DFT results

At the PBEsol level, AlSb in F-43m shows a theoretical Eg (direct) of 1.449 eV. As measured, AlSb (F-43m) has a smallest direct gap of 2.22 eV.
According to PET-MAD-S 1.6 (machine-learned potential), the thallium strontium lead iodide Tl2SrPbI6 in C2/m, monoclinic (biaxial ε∥ = -3%, (001) plane) has an energy relative to the unstrained structure of 7.282 meV per atom and a mean in-plane stress σ∥ (positive = tensile) of -0.937 GPa.
According to HSE06@PBE, the barium magnesium phosphide BaMg2P2 in P-3m1, trigonal (biaxial ε∥ = -1.2%, (10-10) plane) has a theoretical band gap Eg of 1.75 eV.
At the LAK level, the lead zinc sulfide PbZnS2 in R-3m, rhombohedral (external pressure of 4 GPa) shows a theoretical Eg (direct) of 1.885 eV.